{"compound": "B3 BeSe", "system": "P_{Be}, site fraction 1/27", "method": "r²SCAN", "net spin magnetic moment per cell [Bohr magnetons]": 1, "largest local magnetic moment (spin contribution) [Bohr magnetons]": 0.385}
{"compound": "Sr2AuCu", "space_group": "P21/m", "system": "(100) surface, 11.5 Å film", "method": "SOGGA", "work function Φ [eV]": 2.92}
{"compound": "Nb4Mo3Cr", "space_group": "#123", "method": "HSE12", "density of electronic states g(E) within roughly 0.2 eV on either side of the Fermi level [states/eV per atom]": 0.541}
{"compound": "YCuAl", "space_group": "#189", "system": "v_{Al} (q = 0), simulation box of 27 atoms", "method": "MGGAC", "density of electronic states g(E) within roughly 0.4 eV on either side of the Fermi level [states/eV per atom]": 0.507}
{"compound": "(110)-oriented ScZrRu2 surface", "space_group": "#225", "system": "film 4.5 angstroms in thickness", "method": "SevenNet-0 (machine-learned potential)", "surface energy γ [J/m²]": 1.54}
{"compound": "(11-20)-oriented Ni3Si4 surface", "space_group": "#166", "system": "film 5.4 angstroms in thickness", "method": "r²SCAN", "density of electronic states g(E) within roughly 0.2 eV on either side of the Fermi level [states/eV per atom]": 0.380}
{"compound": "(010)-oriented monoclinic ScOF surface", "space_group": "#14", "system": "film 7.7 angstroms in thickness", "method": "PET-OMAD-S (machine-learned potential)", "surface energy γ [J/m²]": 2.01}
{"compound": "InAl2P3", "space_group": "Cc", "system": "(010) surface, 11.9 Å film", "method": "HISS", "calculated minimum vertical band gap [eV]": 2.675}
{"compound": "AgAlO2", "space_group": "P63/mmc", "system": "Se substituting for Al, 1 in 8", "method": "r²SCAN", "substitution energy E_sub [eV]": 10.18}
{"compound": "(010)-oriented Ca3Al2Si2 surface", "space_group": "#71", "system": "film 6.7 angstroms in thickness", "method": "GGA-PBEsol", "work function Φ [eV]": 3.45}
{"compound": "BaTiAs2O8", "space_group": "#12", "system": "v_{As} (q = 0), simulation box of 36 atoms", "method": "HSE", "calculated largest gap near EF [eV]": 3.186, "calculated energy of the lowest unoccupied state relative to the highest occupied state [eV]": 3.186, "net spin magnetic moment per cell [Bohr magnetons]": 1, "largest local magnetic moment (spin contribution) [Bohr magnetons]": 0.318}
{"compound": "NbIr", "space_group": "P4/mmm", "system": "Bi substituting for Ir, 1 in 16", "method": "r2SCAN+SOC", "remark": "doubtful: it includes the strain energy of another functional's geometry", "substitution energy E_sub [eV]": 2.06}
{"compound": "rhombohedral CrCl3", "space_group": "R-3", "lab value": "ordered moment 2.86 μB (for Cr, at 5.5 K, by neutron diffraction, on a single crystal)", "method": "rev-vdW-DF2", "largest local magnetic moment (spin contribution) [Bohr magnetons]": 2.842, "MAE per atom (> 0 for easy axis) [meV/atom]": 0.008, "magnetocrystalline anisotropy energy per unit volume (positive values favor an easy axis) [MJ/m³]": 0.055, "mL (most magnetic element) [Bohr magnetons]": -0.021}
{"compound": "SiO2", "space_group": "C2/m", "system": "As substituting for O (site 8 of 8), 1 in 24", "method": "MACE-MPA-0 (machine-learned potential)", "substitution energy E_sub [eV]": 6.04}
{"compound": "Mg4LaY", "space_group": "#216", "method": "r²SCAN", "density of electronic states g(E) within roughly 0.4 eV on either side of the Fermi level [states/eV per atom]": 0.927}
{"compound": "(010)-oriented SrAu2SnSe4 surface", "space_group": "#23", "system": "film 11.8 angstroms in thickness", "method": "HSE", "calculated minimum vertical band gap [eV]": 1.491}
{"compound": "In4Se3S", "space_group": "#186", "system": "Cl_{S}, site fraction 1/6", "method": "rVV10", "substitution energy E_sub [eV]": 0.39}
{"compound": "La2Zn3Al6", "space_group": "P-62m", "method": "r²SCAN", "a-axis lattice constant [angstrom]": 7.776, "unit-cell parameter c [angstrom]": 4.241, "ρ [g/cm³]": 4.755, "average nearest-neighbour interatomic distance [angstrom]": 2.663, "minimum atomic pair distance r_min [angstrom]": 2.519}
{"compound": "Mg8SiSn3", "system": "film with its surfaces parallel to the (111) planes, thickness ~12 Å, Zn replacing the outermost Mg atoms", "method": "HSE", "E_vac − E_CBM [eV]": 4.34}
{"compound": "(100)-oriented Sr7Ca3 surface", "space_group": "#2", "system": "film 11.1 angstroms in thickness", "method": "r²SCAN", "remark": "doubtful", "density of electronic states g(E) within roughly 0.2 eV on either side of the Fermi level [states/eV per atom]": 1.362}
{"compound": "(100)-oriented URh2Ge2 surface", "space_group": "#129", "system": "film 8.3 angstroms in thickness", "method": "GGA-PBEsol", "remark": "not the ground state", "surface energy γ [J/m²]": 1.47}
{"compound": "BaCdOSe", "space_group": "P63mc", "system": "Al substituting for Cd, 1 in 8", "method": "r²SCAN", "calculated largest gap near EF [eV]": 1.955, "calculated energy of the lowest unoccupied state relative to the highest occupied state [eV]": 0.000}
{"compound": "La3P2", "space_group": "R-3m", "system": "neutral P vacancy, 35-atom cell", "method": "vdW-DF2", "density of electronic states g(E) within roughly 0.4 eV on either side of the Fermi level [states/eV per atom]": 1.145}
{"compound": "In3Al2N5", "space_group": "#166", "system": "v_{N} (q = 0) (site 1 of 3), simulation box of 70 atoms", "lab value": "Al0.40In0.60N (alloy, P63mc): optical gap 2.3 eV (film, 298 K, apparent gap, high residual carrier concentration, optical transmittance)", "method": "r2SCAN+SOC", "calculated largest gap near EF [eV]": 1.831, "calculated energy of the lowest unoccupied state relative to the highest occupied state [eV]": 0.000}